Simulation summary

## Mg2AuSn (No. 123)
DFT (r2SCAN) results
E_f: -0.35 eV per atom

## LaInS2 (Pmma)
hybrid DFT (HSE06) results
E_f: -1.15 eV per atom

## In3P2As (No. 164)
DFT (LDA) results
remark: doubtful: it includes the strain energy of another functional's geometry
E_f: -0.05 eV per atom

## dititanium nitride (No. 63)
SCAN results
remark: doubtful: it includes the strain energy of another functional's geometry
E_f: -1.46 eV per atom
measured: Ti2N (P42/mnm): formation enthalpy = -397.4 kJ/mol (handbook value quoted as experimental)